Calculated properties

1. RhAg2Br6 (space group P-31m), 2D form, number of layers: 2: HSE06+D3(BJ) work function φ 6.9 eV
2. (100) NiRhCaSi2 surface (space group I-4m2), 7.9 Å thick: MS-B86bl work function φ 3.9 eV
3. Cu2Mg2Ca, thin film exposing the (010) face, film thickness ~9 Å, plane indexed on the ordered lattice, Cd replacing the outermost Mg atoms: LDA work function φ 3.6 eV
4. SrMgZn2 (space group R-3m), (11-20) surface, 9.2 Å film: HSE06 work function φ 3.4 eV
5. (11-20) Al3NiCo2 surface (space group P3m1), 8.1 Å thick: HSE06 (remark: doubtful) work function φ 4.2 eV
6. (110) Pd3Hf5 surface (space group P4/mmm), 6.9 Å thick: MVS work function φ 3.9 eV
7. (001) PtSbTe surface (space group P2_13), 13.1 Å thick: r2SCAN+SOC work function φ 4.6 eV
8. (001) RhTa surface (space group Pmma), 14.3 Å thick: vdW-DF3-opt2 work function φ 4.8 eV
9. (010) Mo6TaTi2 surface (space group C2/m), 6.6 Å thick: PBEsol work function φ 4.8 eV
10. (100) Ni2HoGe2 surface (space group I4/mmm), 4.0 Å thick: PBEsol (remark: not the ground state) work function φ 4.2 eV
11. (001) iron disilicide surface (space group P4/mmm), 15.3 Å thick: TM work function φ 5.5 eV [measured: FeSi2 (Cmce): work function = 4.7 eV (film, ultraviolet photoelectron spectroscopy)]
12. Mn6MoTi5, thin film exposing the (001) face, approximately 12 Å thick, {110} in cubic notation, with zirconium replacing the outermost titanium: r2SCAN (remark: doubtful) work function φ 3.7 eV
13. (11-20) V4N2PAs surface (space group P-6m2), 7.5 Å thick: optB88-vdW work function φ 4.8 eV
14. Ti2Hf2Se7Te (space group Pm), 2D form, 1L: rVV10 work function φ 5.3 eV
15. VNbO4 (space group Pbcn), (010) surface, 17.2 Å film: WC (remark: doubtful: the cells may differ in a second way, such as a distortion that only some of them made, so their differences needn't come from the stated change) work function φ 4.4 eV
16. (110) ordered MgIn0.8Al0.2 surface (space group P4/mmm), 8.9 Å thick: r2SCAN work function φ 3.9 eV
17. BiFr2F6, thin film exposing the (10-11) face, film thickness ~8 Å, plane indexed on the ordered lattice, Br replacing the outermost F atoms: PBEsol (remark: doubtful) work function φ 6.4 eV
18. Ti2MoAu (space group P4/mmm), (110) surface, 9.1 Å film: r2SCAN+SOC work function φ 4.4 eV
19. (100) NiCo3 surface (space group Pmmn), 4.0 Å thick: mBEEF work function φ 5.0 eV
20. (110) ZnPdRhFe surface (space group F-43m), 6.3 Å thick: r2SCAN work function φ 4.7 eV
21. Co2Zr2Sc3, thin film exposing the (001) face, thickness ≈ 15 Å, indices referred to the ordered cell: rev-vdW-DF2 work function φ 2.8 eV
22. (110) ordered Sr1.5Ca0.5Zn surface (space group P4/mmm), 10.9 Å thick: HSE06 work function φ 2.7 eV
23. (100) Ir2RhTe6 surface (space group C2/m), 10.0 Å thick: r2SCAN+D3(BJ) work function φ 4.8 eV
24. NbWTe4 (space group Cm), sheet, 2 layers: rev-vdW-DF2 work function φ 5.2 eV
25. (001) Ti4O5 surface (space group I4/m), 8.3 Å thick: PBEsol work function φ 2.2 eV
26. (100) SnGaAg2Ba surface (space group P4/nmm), 4.7 Å thick: HSE06 work function φ 3.3 eV
27. (001) Zn2Fe surface (space group Cmcm), 6.3 Å thick: r2SCAN work function φ 4.6 eV
28. Ta2WGe6 (space group C222), (001) surface, 13.4 Å film: rev-vdW-DF2 work function φ 4.4 eV
29. TaWMo2C4 (space group P3m1), (11-20) surface, 5.8 Å film: HSE06 work function φ 4.2 eV
30. (11-20) Pd3Pt surface (space group P-6m2), 4.1 Å thick: HSEsol work function φ 4.7 eV
31. Ti5WRu4 (space group P4/mmm), (110) surface, 8.6 Å film: PBEsol work function φ 4.7 eV
32. Nb2WMo8 (space group C2/m), (001) surface, 6.8 Å film: r2SCAN+rVV10 work function φ 3.8 eV